Simulation summary

Task: estimate the HSE result for Mo incorporated on the As sublattice in NaH₄AsO₅ in No. 11 (1 in 4).
Answer: calculated widest gap near the Fermi level 2.935 eV, calculated gap between filled and empty levels 2.935 eV, net spin moment of the cell 1 μB and largest spin moment on one atom 0.488 μB

Q: What does B3PW91 give for As substituting for O (site 1 of 4) in TaVO5 in Pnma (1 in 20) (remark: doubtful: differences from other cells or methods may come from unequal k-meshes, smearings or other settings)?
A: The calculated widest gap near the Fermi level is 1.375 eV, the net spin moment of the cell is 0.000 μB and the largest spin moment on one atom is 0.000 μB.

Q: What does GGA-PBEsol give for pyrite platinum pernitride?
A: The calculated widest gap near the Fermi level is 1.640 eV and the calculated gap between filled and empty levels is 1.640 eV.

Task: estimate the HSE result for a neutral Li monovacancy (site 2 of 2) in NaLi₂InF₆ (sodium lithium indium fluoride) in No. 146 (40-atom cell).
Answer: calculated widest gap near the Fermi level 7.359 eV, calculated gap between filled and empty levels 0.000 eV, net spin moment of the cell 1 μB and largest spin moment on one atom 0.105 μB

In experiments on undoped RbHgSbSe3 (P21/c), the band gap is 1.7 eV (powder, diffuse reflectance).
Task: estimate the BLYP result for Au substituting for Hg in RbHgSbSe3 in P21/c (1 in 4).
Answer: calculated widest gap near the Fermi level 1.240 eV and calculated gap between filled and empty levels 0.000 eV

Task: estimate the DFT-LDA result for I incorporated on the Te sublattice (next to 3 As) in Sn₂As₂Te₅ in No. 164 (1 in 20).
Answer: calculated widest gap near the Fermi level 0.266 eV and calculated gap between filled and empty levels 0.000 eV

Task: estimate the r²SCAN+D3(BJ) result for In7GaSe4S4 in P1.
Answer: calculated widest gap near the Fermi level 1.066 eV and calculated gap between filled and empty levels 1.066 eV

Q: What does MS2 give for a neutral Ge-on-Hf antisite in HfGeO4 in C2/c (24-atom cell)?
A: The calculated widest gap near the Fermi level is 2.292 eV and the calculated gap between filled and empty levels is 2.292 eV.

Task: estimate the HSE result for a neutral Cr-on-Mg antisite in MgScCrS₄ (magnesium scandium chromium sulfide) in No. 74 (28-atom cell).
Answer: calculated widest gap near the Fermi level 1.308 eV, calculated gap between filled and empty levels 1.308 eV, net spin moment of the cell 16 μB and largest spin moment on one atom 3.456 μB

In the lab, undoped ZnSnO3 (R3c) shows a band gap of 3.4 eV.
Q: What does HSE give for vanadium incorporated on the Sn sublattice in LiNbO3-type zinc metastannate (1 in 8) (remark: doubtful)?
A: The calculated widest gap near the Fermi level is 2.694 eV.

Q: What does r²SCAN+rVV10 give for a neutral Ca-on-Sr antisite (site 1 of 2) in Sr₂CaPbS₄ (strontium calcium lead sulfide) in No. 10 (32-atom cell)?
A: The calculated widest gap near the Fermi level is 2.663 eV and the calculated gap between filled and empty levels is 2.663 eV.

Task: estimate the rev-vdW-DF2 result for Ag₂H₂OFI in No. 4.
Answer: calculated widest gap near the Fermi level 0.929 eV and calculated gap between filled and empty levels 0.929 eV

Task: estimate the OFR2 result for Al substituting for Ge in GeSi5 in Pm (1 in 8).
Answer: calculated widest gap near the Fermi level 0.375 eV and calculated gap between filled and empty levels 0.000 eV

Task: estimate the DD-r²SCANH result for Rb₄KI₅ (rubidium potassium iodide) in No. 71.
Answer: calculated widest gap near the Fermi level 6.564 eV and calculated gap between filled and empty levels 6.564 eV

Task: estimate the HSE result for Mg₂Pb₃S₅ (magnesium lead sulfide) in No. 12.
Answer: calculated widest gap near the Fermi level 0.705 eV and calculated gap between filled and empty levels 0.705 eV

Q: What does GGA-PBEsol give for Mn incorporated on the Co sublattice in BaCo₂F₆ (barium cobalt fluoride) in No. 162 (1 in 6) (remark: doubtful)?
A: The calculated widest gap near the Fermi level is 1.123 eV.

In experiments on undoped Lu2SiO5 (C2/c), the optical gap is 6.6 eV (8 K).
Q: What does GGA-PBEsol give for Ce substituting for Lu (site 2 of 2) in Lu2SiO5 in P21/c (1 in 8)?
A: The calculated widest gap near the Fermi level is 3.889 eV and the calculated gap between filled and empty levels is 0.223 eV.

Q: What does r²SCAN give for Pd incorporated on the Ir sublattice in CsBaIrH₆ (cesium barium iridium hydride) in No. 216 (1 in 8)?
A: The calculated widest gap near the Fermi level is 2.550 eV and the calculated gap between filled and empty levels is 0.000 eV.

Q: What does r²SCAN+D3(BJ)-ATM give for O substituting for N (site 5 of 8) in YSc4In3N8 in Pm (1 in 16)?
A: The calculated widest gap near the Fermi level is 1.638 eV and the calculated gap between filled and empty levels is 0.000 eV.

In experiments on undoped AgAlTe2 (I-42d), the band gap is 2.27 eV.
Q: What does HSE12 give for Bi incorporated on the Te sublattice in silver aluminum telluride in No. 122 (1 in 16)?
A: The calculated widest gap near the Fermi level is 1.018 eV, the calculated gap between filled and empty levels is 0.911 eV, the net spin moment of the cell is 1 μB and the largest spin moment on one atom is 0.284 μB.

Task: estimate the DD-r²SCANH result for S substituting for O (next to 2 Cu) in LuCuO3 in Pnma (1 in 24).
Answer: calculated widest gap near the Fermi level 1.063 eV and calculated gap between filled and empty levels 1.063 eV

Task: estimate the HSE result for neutral interstitial Se in PbCd₅S₃Se₃ in No. 8 (36-atom cell).
Answer: calculated widest gap near the Fermi level 1.603 eV and calculated gap between filled and empty levels 1.603 eV

Task: estimate the MN15 result for Sc substituting for Ba in scheelite-type BaWO4 in I41/a (1 in 8).
Answer: calculated widest gap near the Fermi level 4.101 eV, calculated gap between filled and empty levels 2.921 eV, net spin moment of the cell 1 μB and largest spin moment on one atom 0.669 μB

Q: What does vdW-DF2 give for La₂GaN₃ (lanthanum gallium nitride) in No. 15?
A: The calculated widest gap near the Fermi level is 1.860 eV and the calculated gap between filled and empty levels is 1.860 eV.